First-principles data

compound, space group, system, functional, remark, result, experiment
Pt₄Sc₄Sb₃Te, "P4̄3m, No. 215", -, r²SCAN, -, modulus of rigidity (G) 43 GPa; Young modulus 114 GPa, -
Al₂CaSiS₆, "Cmce, No. 64", -, r²SCAN, -, energy relative to the most stable decomposition products 29 meV per atom, -
ordered In₀.₂Ga₀.₈N, "I4̄m2, No. 119", -, r²SCAN, -, E_f -0.49 eV per atom, -
barium tin germanide BaSnGe, "Pnma, No. 62", temperature: 300, Boltzmann equation in r²SCAN, -, "r2SCAN direction-averaged lattice thermal conductivity κ_L at 300 K 0.75 W m-1 K-1; lattice contribution to the thermal conductivity along the least conducting axis at 300 K, calculated by solving the BTE with the r²SCAN functional 0.62 W m-1 K-1; κ_L,max/κ_L,min at 300 K (r2SCAN, BTE) 1.57; mean fractional phonon linewidth at T = 300 K from r²SCAN Boltzmann transport calculations 2.64 %; off-diagonal share of the lattice thermal conductivity at 300 K from r2SCAN Boltzmann transport 13.61 %", -
scandium oxide ScO₂, "C2/m, No. 12", -, r²SCAN, -, maximum directional lattice thermal conductivity at 300 K from the Boltzmann transport equation with r2SCAN 26.32 W m-1 K-1; r2SCAN isotope effect P = (κ_pure − κ_nat)/κ_nat on the lattice thermal conductivity at 300 K 0.1 %, -
NaAgIn2Se4, R-3m, -, r²SCAN, -, modulus of rigidity (G) 22 GPa; Young modulus 58 GPa, -
delafossite CuFeO2, R-3m, -, r²SCAN+U, -, frequency of the most intense IR-active mode 345 cm⁻¹; IR intensity of the strongest mode 1986 km/mol per formula unit; summed intensity of all IR-active modes per unit volume 57.35 km/mol per Å³; relative contribution of the strongest band to the total infrared intensity 76 %; maximum zone-center phonon frequency without the nonanalytic correction 684 cm⁻¹, "highest zone-centre phonon = 692 cm⁻¹ (delafossite 3R rhombohedral, single crystal, 300 K, polarized micro-Raman)"
iron nickel silicide Fe₂NiSi, "Fm3̄m, No. 225", (1 1 0) slab, r²SCAN, -, WF 4.80 eV, -
2H-WSe₂, -, -, an optimally tuned hybrid with spin-orbit coupling, -, computed E_g 1.30 eV, band gap = 1.2 eV (layer-type)
Rb2TiIr2WO12, Cm, -, r²SCAN, -, E_f -1.75 eV per atom, -
lanthanum ruthenium osmium boride LaRuOsB₂, "F222, No. 22", -, "r²SCAN, with independent particles", -, extinction coefficient k of the film at 365 nm 2.52; n_film(365 nm) 3.07, -
CrB-type AlHf, -, -, r²SCAN, -, calculated density 9.09 g cm⁻³; energy relative to the most stable decomposition products 20 meV per atom; cohesion energy 5.43 eV per atom; electronic density of states at the Fermi level N(E_F) 0.51 per eV per atom, density = 9.042 g/cm³ (X-ray)
magnesium tin phosphide MgSnP₂, "I4̄2d, No. 122", temperature: 300, "Boltzmann equation in PET-MAD, on a structure that the potential relaxed and DFT didn't", -, "coherence fraction κ_C/κ_L at 300 K (MLIP, BTE) 0.84 %; 4ph share of the total scattering rate of heat-carrying phonons at 300 K (phonon BTE with an ML potential) 8.1 %; mean free path above which phonons carry half of the heat at 300 K (Boltzmann transport, machine-learned potential) 220.5 nm; lattice thermal conductivity κ_a at 300 K (Boltzmann transport, ML potential) 15.84 W m-1 K-1; phononic thermal conductivity κ_ph parallel to the crystallographic b axis at 300 K from the BTE with a machine learning potential (MLP) 15.84 W m-1 K-1; lattice contribution to the c-axis thermal conductivity at 300 K from Boltzmann transport theory with a machine learning potential (MLP) 17.06 W m-1 K-1", -
GaInCuAgTe₄, "I4̄, No. 82", -, HSE06+D3, -, computed E_g 1.27 eV, -
LiPdCrO4, Imma, -, r²SCAN+U, -, compression modulus 65 GPa, -
AlCrB₂O₆, "R3̄, No. 148", temperature: 300, Boltzmann equation in r²SCAN+U, without scattering by spins, "average lattice thermal conductivity at 300 K from the Boltzmann transport equation with r2SCAN+U 41.06 W m-1 K-1; lattice thermal conductivity along the least conductive direction at 300 K (r2SCAN+U) 37.1 W m-1 K-1; lattice thermal conductivity anisotropy κ_max/κ_min at 300 K (r2SCAN+U, BTE) 1.16", -
Rh₂Zn₃ intermetallic, "I4/mmm, No. 139", -, r²SCAN, -, E_f -0.41 eV per atom, -
FeAl2O4, I41/amd, temperature: 300, r²SCAN+U, -, "Γ_4ph/Γ_total of heat-carrying phonons at 300 K (r2SCAN+U, BTE) 5.7 %; r2SCAN+U BTE phonon MFP at 50% thermal conductivity accumulation at 300 K 53.4 nm", -
Sb₂Se₂S, "P6₃mc, No. 186", -, r²SCAN+rVV10, -, E_f -0.28 eV per atom, -
cesium barium bismuth oxide CsBaBi₂O₆, "Fm3̄m, No. 225", -, r²SCAN+rVV10, -, modulus of rigidity (G) 81 GPa; Young modulus 200 GPa, -
sodium strontium nitride Na₂Sr₂N, "P3̄m1, No. 164", -, "phonons alone in PBEsol, at 300 K", -, electron MFP at 300 K 20.8 nm, -
Zn₄Rb₃As₄Br(1 1 0) surface, "P4/mmm, No. 123", -, r²SCAN, -, surface energy per unit area 0.39 J/m^2, -
HfTa₈MoGa₂ intermetallic, "Cccm, No. 66", (1 1 0) slab, r²SCAN, -, surface energy per unit area 2.36 J/m^2, -
BeSiP₂(0 1 0) surface, "Pna2₁, No. 33", -, r²SCAN, -, surface energy per unit area 1.06 J/m^2, -
titanium vanadium boride Ti₃VB₆, "Amm2, No. 38", -, r²SCAN, -, compression modulus 256 GPa, -
lithium magnesium vanadium oxide LiMg₄V₃O₁₂, "I4̄2d, No. 122", -, HSE, -, computed minimum vertical gap between the valence and conduction bands 5.12 eV; calculated density 3.36 g cm⁻³; energy relative to the most stable decomposition products 4 meV per atom, -
potassium calcium nickel oxide K₅CaNi₆O₁₂, "P1, No. 1", -, r²SCAN+U, -, E_f -1.38 eV per atom, -
aluminum chromium zirconium nitride AlCrZr₁₂N₁₆, "P4/mmm, No. 123", "wavelength: 555, thickness: 200", GGA-PBEsol, -, "a* value 3; b* (yellowness/blueness) -17; CIE 1976 a,b chroma 17; fraction of incident solar radiation absorbed by a flat surface 50 %; luminous transmittance in daylight (200 nm film) 5 %; width of the photon-energy range with indefinite permittivity 0.00 eV", -
thallium thulium fluoride Tl₃TmF₆, "P2₁/c, No. 14", -, r²SCAN+rVV10, -, atomic volume 19.5 Å³/atom, -
Sc3GaO6, R-3, -, r²SCAN, -, magnetic moment 0.00 μB/atom, -
Sc₂Se₂S, "R3̄m, No. 166", -, r²SCAN+rVV10, -, atomic volume 22.9 Å³/atom, -
MgTiWO6, R3, -, r²SCAN, -, compression modulus 127 GPa, -